DFT results

Task: estimate the DFT-PBEsol result for OsMnBaO6 in P312, no. 149.
Answer: maximum spin magnetic moment on a single atom 2.382 μ_B

Q: What does LAK give for FeLu3O6 in Cmc21, no. 36 (on the lattice of La3FeO6)?
A: The maximum spin magnetic moment on a single atom is 4.012 μ_B.

Task: estimate the PBEsol+SOC result for GdBa2SbO6 double perovskite.
Answer: maximum spin magnetic moment on a single atom 6.716 μ_B and largest single-atom μ_orb (magnitude) 0.016 μ_B

Q: What does MS2 give for MnCN2 in P63/mmc, no. 194 (remark: not the ground state)?
A: The maximum spin magnetic moment on a single atom is 4.486 μ_B.

Task: estimate the DFT-PBEsol result for RbCrSe2 in C2/c.
Answer: maximum spin magnetic moment on a single atom 1.536 μ_B

Task: estimate the DFT-HSE06 result for Nb2NiO6 in P-421m, no. 113.
Answer: maximum spin magnetic moment on a single atom 1.727 μ_B and energy relative to the ordered Cmmm structure -36.94 meV atom⁻¹

Task: estimate the vdW-DF-C09 result for InIrBa2O6 in C2/m, no. 12.
Answer: maximum spin magnetic moment on a single atom 1.013 μ_B

Q: What does DFT-r2SCAN give for AuUCsSe3 in Cmcm, no. 63?
A: The maximum spin magnetic moment on a single atom is 2.163 μ_B.

Task: estimate the TASK result for CoCaF5 in C2/m, no. 12.
Answer: maximum spin magnetic moment on a single atom 3.292 μ_B

Task: estimate the SCAN result for VTi2HfO8 in C222, no. 21 (+1.6% biaxial strain in the (100) plane, other dimensions held).
Answer: maximum spin magnetic moment on a single atom 0.956 μ_B

Task: estimate the HISS result for UTlF6 in R-3, no. 148.
Answer: maximum spin magnetic moment on a single atom 0.856 μ_B

Task: estimate the r2SCAN+rVV10 result for CoPtBr6 in C2/m (spins alternating (010) planes).
Answer: maximum spin magnetic moment on a single atom 2.565 μ_B and energy relative to the ferromagnetically initialized state -3.79 meV per Co atom

Q: What does DFT (LDA) give for MnBaSb2 in P4/nmm, no. 129 (on the lattice of SrMnSb2)?
A: The maximum spin magnetic moment on a single atom is 3.204 μ_B.
Experiment gives MnBaSb2 (I4/mmm) an ordered moment of 3.95 μB (for Mn, at 4 K, by neutron diffraction, on a single crystal).

Task: estimate the DFT-r2SCAN result for AlCuF6 in P-3, no. 147 (-2.4% biaxial strain in the (0001) plane, other dimensions held) (remark: doubtful).
Answer: maximum spin magnetic moment on a single atom 1.129 μ_B

Task: estimate the optB86b-vdW+U result for Ce2O2S in P-3m1, no. 164 (+3% biaxial strain in the (0001) plane).
Answer: maximum spin magnetic moment on a single atom 0.979 μ_B

Q: What does PBE+U give for K5FeO4 in Pmmn?
A: The maximum spin magnetic moment on a single atom is 4.170 μ_B.

Task: estimate the mBJ result for NiLaBaSbO6 in Cm, no. 8 (at 8 GPa).
Answer: maximum spin magnetic moment on a single atom 1.786 μ_B

Q: What does DFT-PBEsol give for MnPd5 in Amm2 (+0.75% uniaxial strain along [100]) (remark: doubtful: the result may have an error that comes from the set-up or the analysis)?
A: The maximum spin magnetic moment on a single atom is 3.916 μ_B.

Task: estimate the MGGAC result for K3MnCl5 in I4/mcm (spins alternating (101) planes).
Answer: maximum spin magnetic moment on a single atom 4.490 μ_B

Q: What does LDA (VWN) give for Pt2CoSc3 in P4/mmm, no. 123 (at 12 GPa) (remark: doubtful)?
A: The maximum spin magnetic moment on a single atom is 0.133 μ_B.

Task: estimate the LDA+U result for AlCr2ScO6 in R3, no. 146 (-0.8% uniaxial strain along [0001]).
Answer: maximum spin magnetic moment on a single atom 2.583 μ_B, total energy per atom referenced to zero strain 0.475 meV atom⁻¹ and stress along the uniaxial loading direction (positive for tension) -1.975 GPa

Q: What does DFT-PBEsol give for Mo2CaO4 in I41/amd, no. 141?
A: The maximum spin magnetic moment on a single atom is 1.462 μ_B.

Q: What does r2SCAN+rVV10 give for C14H26NiO6 in P-1?
A: The maximum spin magnetic moment on a single atom is 1.688 μ_B.

Q: What does DFT-r2SCAN give for Cr5RbS8 in C2/m, no. 12 (+1.5% biaxial strain in the (001) plane)?
A: The maximum spin magnetic moment on a single atom is 3.088 μ_B, the total energy per atom referenced to zero strain is 3.689 meV atom⁻¹ and the ⟨σ_∥⟩ (tension positive) is 2.097 GPa.